Calculated properties

Task: estimate the PBE+U result for MnB3O6 in Ibam, No. 72.
Answer: volume per atom 9.6 Å³/atom

Q: What does GGA-PBEsol give for Co2NiSi6 in P-3m1 (remark: doubtful: it includes the strain energy of another functional's geometry)?
A: The enthalpy of formation is -0.55 eV atom⁻¹.

Task: estimate the GGA-PBEsol result for GeTiCSn in P3m1.
Answer: volume per atom 18.2 Å³/atom

Task: estimate the r²SCAN result for Y2AgO4 in I4/mmm, No. 139 (at 16 GPa) (remark: doubtful).
Answer: DOS within ~0.2 eV of EF 0.068 states/eV per atom

Q: What does GGA-PBE give for Sc4In3N7 in R-3m, No. 166 (+2% biaxial strain in the (0001) plane, other dimensions held)?
A: The mean nearest-neighbor separation is 2.311 Å, the d_min(In–first shell) is 2.360 Å and the largest In–ligand distance in the first coordination shell is 2.367 Å.

Q: What does r²SCAN give for IrGe in Pnma, No. 62?
A: The volume per atom is 15.7 Å³/atom.
In experiments on it, the volume is 15.37 Å³/atom (diffraction).

Task: estimate the GGA-PBE result for TiPtSi in F-43m, No. 216.
Answer: shear modulus (VRH average) 67.73 GPa, VRH Young's modulus 178.7 GPa, stiffness matrix element C11 224.7 GPa, stiffness matrix element C12 135.2 GPa and stiffness matrix element C44 89.41 GPa

Q: What does rev-vdW-DF2 give for MgY2C2 in P-6m2 (remark: doubtful: it includes the strain energy of another functional's geometry)?
A: The enthalpy of formation is 0.11 eV atom⁻¹.

Q: What does PET-OMat-S (machine-learned potential) give for Sn3C2Ge in P3m1, No. 156?
A: The stiffness matrix element C44 is 35.10 GPa, the ν (Hill average) is 0.300, the Vickers hardness HV from an empirical formula is 5.163 GPa, the aggregate compressional wave velocity VP is 4.401 km/s, the polycrystalline transverse sound velocity is 2.353 km/s and the elastic-constant Debye temperature TD is 286.9 K.

Q: What does PET-OMat-S (machine-learned potential) give for Cd3ZnS3Se in Imm2, No. 44?
A: The bulk modulus is 54 GPa.

Q: What does GGA-PBE give for ZrTiPtSe6 in R3, No. 146 (on the lattice of ZrSnPtSe6)?
A: The harmonic mean of the directional hole effective masses is 0.544 m₀.

Task: estimate the GGA-PBE result for RuCo5Cu in P-6m2, No. 187.
Answer: volume per atom 11.5 Å³/atom

Task: estimate the GGA-PBEsol result for an atomically thin sheet of titanium ditelluride (remark: without LO-TO splitting).
Answer: highest optical phonon frequency at Γ 278 cm-1

Q: What does GGA-PBE give for MgRu6As2P2 in Amm2, No. 38?
A: The enthalpy of formation is -0.39 eV atom⁻¹.

Task: estimate the GGA-PBE result for In3Ga3P5As in P3m1, No. 156.
Answer: bulk modulus 63 GPa

Task: estimate the HSE06 result for yttrium niobate in P-4m2, No. 115.
Answer: calculated energy band gap 3.11 eV
In the lab, YNbO4 (C2/c) shows a band gap of 4.1 eV.

Task: estimate the PET-OMat-S (machine-learned potential) result for rock salt germanium selenide (at 4 GPa).
Answer: volume per atom 21.4 Å³/atom
In experiments on GeSe (Pnma) at ambient pressure, the volume is 22.57 Å³/atom (diffraction).

Q: What does r²SCAN give for Sn3SeTe2 in C2/m, No. 12 (-0.8% uniaxial strain along [010])?
A: The largest Sn–ligand distance in the first coordination shell is 3.206 Å and the average lateral strain is 0.252 %.

Q: What does PET-OMat-S (machine-learned potential) give for InGaAlSb3 in Cc, No. 9?
A: The enthalpy of formation is -0.13 eV atom⁻¹.

Task: estimate the LDA result for MgZnSe2 in P3m1, No. 156.
Answer: volume per atom 23.5 Å³/atom

Task: estimate the r²SCAN result for Pb2BiVO6 in P4/mmm, No. 123 (remark: not the ground state).
Answer: DOS at the Fermi level 0.056 states/eV per atom, spin polarization near EF 19.57 % and largest single-site spin moment (m_max) 0.776 μ_B

Task: estimate the r²SCAN result for Zn4SSe2Te in P3m1 (remark: without LO-TO splitting).
Answer: highest optical phonon frequency at Γ 316 cm-1

Task: estimate the GGA-PBEsol result for Cd6Se5Te in R3, No. 146 (+2% uniaxial strain along [0001]).
Answer: volume per atom 29.4 Å³/atom

Task: estimate the r2SCANh result for In2GaAsSb2 in Pmn21, No. 31 (+2.4% uniaxial strain along [100], other dimensions held).
Answer: calculated smallest valence-to-conduction band gap at the same k-point 0.436 eV